{"compound": "ordered Cu5Sn0.5Ge0.5", "space_group": "C2/m", "system": "pressure: 6 GPa", "method": "GGA-PBEsol", "near-Fermi-level density of states (DOS, window half-width ≈ 0.4 eV) [states/eV per atom]": 0.284}
{"compound": "BaGaSr", "space_group": "F-43m", "method": "HSE", "B0 [GPa]": 19}
{"compound": "MnPtH6", "space_group": "R-3", "method": "GGA-PBEsol", "mean atomic volume [A^3/atom]": 7.9}
{"compound": "AlBCu2S4", "space_group": "I-4", "system": "(001) plane strained biaxially by +0.8%", "method": "HISS", "calculated lowest direct bandgap [eV]": 3.447, "E_strained − E_unstrained [meV/atom]": 0.797, "average in-plane stress (tensile positive) [GPa]": 0.970}
{"compound": "LaO6PtSb", "space_group": "P312", "method": "GGA-PBEsol", "modulus of rigidity (Hill average) [GPa]": 52.03, "polycrystalline Young's modulus (Hill) [GPa]": 139.6, "stiffness matrix element C11 [GPa]": 245.6, "stiffness matrix element C12 [GPa]": 139.4, "stiffness matrix element C13 [GPa]": 108.2}
{"compound": "L21 AlPd2Zr", "system": "(001) plane strained biaxially by +3%, remaining dimensions unchanged", "method": "HSE", "remark": "doubtful: the k-mesh, or the interpolation on it, may be too coarse", "near-Fermi-level density of states (DOS, window half-width ≈ 0.2 eV) [states/eV per atom]": 0.544}
{"compound": "Cd3Se7Zn4", "space_group": "R3m", "method": "GGA-PBEsol", "electron effective mass m* [mₑ]": 0.07}
{"compound": "RhTa4", "space_group": "I4/m", "method": "r²SCAN", "min. optical phonon freq. at Γ (imag. as negative) [1/cm]": 124.9}
{"compound": "CaNNbO2", "space_group": "P4mm", "method": "TASK", "remark": "doubtful", "hole effective mass (harmonic mean over directions) [mₑ]": 0.659}
{"compound": "Cu2NiPt", "space_group": "Pmm2", "method": "r²SCAN", "calculated bandgap energy [eV]": 0.00}
{"compound": "C3HfNbV", "space_group": "P-3m1", "method": "r²SCAN", "near-Fermi-level density of states (DOS, window half-width ≈ 0.4 eV) [states/eV per atom]": 0.356}
{"compound": "GeLiOsTa", "space_group": "F-43m", "method": "MS0", "hole effective mass (harmonic mean over directions) [mₑ]": 0.459}
{"compound": "AuSn2", "space_group": "Pnnm", "system": "(010) plane strained biaxially by +1.5%", "method": "rev-vdW-DF2", "near-Fermi-level density of states (DOS, window half-width ≈ 0.2 eV) [states/eV per atom]": 0.428, "average in-plane stress (tensile positive) [GPa]": 0.841}
{"compound": "Cd2OS", "space_group": "P3m1", "system": "pressure: 1 GPa", "method": "r²SCAN", "length of lattice vector a [Å]": 3.840, "lattice parameter c [Å]": 6.335, "volumetric mass density [g/cm3]": 5.602, "⟨dNN⟩ [Å]": 2.276, "minimum first-shell distance around O [Å]": 2.176, "d_max from O to its first coordination shell [Å]": 2.284}
{"compound": "Mg3Ga2O6", "space_group": "R3m", "system": "-1.6% biaxial strain in the (0001) plane", "method": "r²SCAN", "length of lattice vector a [Å]": 3.164, "lattice parameter c [Å]": 41.16, "volumetric mass density [g/cm3]": 4.304, "⟨dNN⟩ [Å]": 1.933, "minimum first-shell distance around Mg [Å]": 1.929, "d_max from Mg to its first coordination shell [Å]": 1.971}
{"compound": "Au2Hg2MgY", "space_group": "P-3m1", "method": "PET-OMAD-S (machine-learned potential)", "mean atomic volume [A^3/atom]": 20.6}
{"compound": "Ag2SiTe4Zn", "space_group": "I-4", "method": "GGA-PBEsol", "mean atomic volume [A^3/atom]": 28.9}
{"compound": "CsPSSe2", "space_group": "Immm", "method": "GGA-PBEsol", "remark": "doubtful", "electron effective mass m* [mₑ]": 0.73}
{"compound": "CaSe", "space_group": "F-43m", "expt.": "CaSe (NaCl type, Fm-3m): band gap = 3.85 eV (single crystal, 2 K, indirect, X conduction band to Gamma valence band)", "method": "HSE", "calculated bandgap energy [eV]": 4.09}
{"compound": "Cd3SeTe5Zn3", "space_group": "P3m1", "system": "+3% axial strain in the [0001] direction", "method": "Stillinger-Weber (force field)", "E_strained − E_unstrained [meV/atom]": 5.607, "uniaxial stress σ (positive in tension) [GPa]": 2.022}
{"compound": "ordered CaSn0.5Ge0.5Se2", "space_group": "P2/m", "system": "(001) plane strained biaxially by -1.5%", "method": "r²SCAN", "calculated lowest direct bandgap [eV]": 1.292}
{"compound": "O4ScTa", "space_group": "P21/c", "method": "PET-OMAD-S (machine-learned potential)", "B0 [GPa]": 200}
{"compound": "Ag4SrSb2", "space_group": "R-3m", "method": "r2SCAN+SOC", "calculated bandgap energy [eV]": 0.00}
{"compound": "As2Fe", "space_group": "Pnnm", "expt.": "formation enthalpy = -44 kJ/mol (orthorhombic)", "method": "HSE", "ΔEf [eV per atom]": -0.02}
{"compound": "Cl6W", "space_group": "R-3", "method": "DFT-LDA", "calculated lowest direct bandgap [eV]": 1.335}
{"compound": "InGa5B2P8", "space_group": "R3m", "method": "r²SCAN", "ΔEf [eV per atom]": -0.27}
{"compound": "ZrW2C", "space_group": "P63/mmc", "method": "PET-OMat-S (machine-learned potential)", "min. optical phonon freq. at Γ (imag. as negative) [1/cm]": 26.28}
{"compound": "LiBeP", "space_group": "R-3m", "expt.": "LiBeP (P4/nmm): volume = 13.15 Å³/atom (diffraction)", "method": "SCAN", "mean atomic volume [A^3/atom]": 13.4}
{"compound": "ZrTe2", "space_group": "P63mc", "system": "on the lattice of TiTe2", "method": "rVV10", "min. optical phonon freq. at Γ (imag. as negative) [1/cm]": 27.68}
{"compound": "NbPtSi", "space_group": "P4/nmm", "method": "TPSS", "ΔEf [eV per atom]": -0.66}
{"compound": "HfS2SnTe2", "space_group": "P3m1", "method": "rVV10", "mean atomic volume [A^3/atom]": 27.9}
{"compound": "CSi2SrTa2", "space_group": "P4/mmm", "system": "using the SrMo2Si2C cell parameters", "method": "SOGGA11", "calculated bandgap energy [eV]": 0.00}